Simulation summary

Compound  Space group  Theory  Result  experiment
orthorhombic NaTlTaF7  Cmcm, No. 63  r²SCAN  volume 15 Å³ per atom  -
LiCr2N2  I4/mmm  r²SCAN  formation energy -0.6 eV per atom  -
hexagonal LaRhSb  P63/mmc, No. 194  r²SCAN  formation energy -1.1 eV per atom  -
monoclinic Pb2FeO3Cl  P2/m, No. 10  PBE+U  magnetic moment 0.0 μB per atom  -
ABW-type RbAlSiO4  -  PBE0  volume 16 Å³ per atom  -
orthorhombic La2GaSn2  Pbam, No. 55  r²SCAN  formation energy -0.8 eV per atom  -
orthorhombic BaCuScSe3  Cmcm, No. 63  r²SCAN  density 5.53 g/cm³; energy above competing phases -56 meV/atom; cohesive energy 4.66 eV/atom  -
monoclinic NaGeNbO5  C2/c, No. 15  r²SCAN  volume 13 Å³ per atom  NaGeNbO5 (P21/c): volume 12.87 Å³/atom (diffraction)
orthorhombic SrBCCl  Cmce, No. 64  r²SCAN  volume 16 Å³ per atom  -
Ca5Ir9B2Sb2  P-6m2  GGA-PBE  volume 17 Å³ per atom  -
monoclinic MnCrS2  C2/m, No. 12  r²SCAN  magnetic moment 0.0 μB per atom  -
monoclinic Na3NiFe2O6  C2/m, No. 12  r2SCAN+U  density 4.47 g/cm³; energy above competing phases 13 meV/atom  -
rorisite (calcium chlorofluoride)  -  r²SCAN  formation energy -3.5 eV per atom  -
orthorhombic KAg2NbS4  Pma2, No. 28  r2SCAN+rVV10  magnetic moment 0.0 μB per atom  -
tetragonal K2CoH7  P42nm, No. 102  r²SCAN  density 1.87 g/cm³; energy above competing phases -17 meV/atom; cohesive energy 2.51 eV/atom  -
MnV2O5  C2/c  HSE  band gap by HSE06 1.02 eV  -
Mo2ClF5  I41md  r2SCAN+U  volume 22 Å³ per atom  -
BaIr4B4  P42/n  r²SCAN  magnetic moment 0.0 μB per atom  -
orthorhombic PaO2F  Pnma, No. 62  r²SCAN  density 9.53 g/cm³; energy above competing phases 32 meV/atom; cohesive energy 7.12 eV/atom  -
rhombohedral LiCuO2  R-3m, No. 166  HSE  theoretical band gap 2.4 eV  -
triclinic MnFeRe2O8  P1, No. 1  r2SCAN+U  density 7.50 g/cm³; energy above competing phases 36 meV/atom  -
Ta2NbN  C2221  r²SCAN  magnetic moment 0.0 μB per atom  -
rhombohedral CsK2Au3Bi2  R-3m, No. 166  r2SCAN+rVV10  magnetic moment 0.0 μB per atom  -
tetragonal RbNa2Mn3P3  P4/nmm, No. 129  r²SCAN  volume 21 Å³ per atom  -
rhombohedral K3B6O10Br  R3m, No. 160  r²SCAN  theoretical band gap 5.9 eV  -
trigonal CuCr2Se4  P-3m1, No. 164  r²SCAN  formation energy -0.6 eV per atom  -
cubic In2ZrCl6  Fm-3m, No. 225  GGA-PBE  theoretical band gap 3.1 eV  -
tetragonal VReBr6  P42/m, No. 84  r2SCAN+U+rVV10  theoretical least direct gap 1.11 eV  -
trigonal HgAsO3  P-31m, No. 162  r²SCAN  density 6.84 g/cm³; energy above competing phases -24 meV/atom; cohesive energy 3.43 eV/atom  -
orthorhombic LiVF3  Fddd, No. 70  r2SCAN+rVV10  largest atomic moment 2.18 μB; magnetisation 0.00 T; lead of parallel spins over the best other order -111 meV per magnetic atom  -
K2LiYBi2  P-4m2  HSE  theoretical band gap 1.8 eV  -
rhombohedral YFeF6  R-3, No. 148  r2SCAN+U  largest atomic moment 4.12 μB; magnetisation 0.00 T; lead of parallel spins over the best other order -2 meV per magnetic atom  -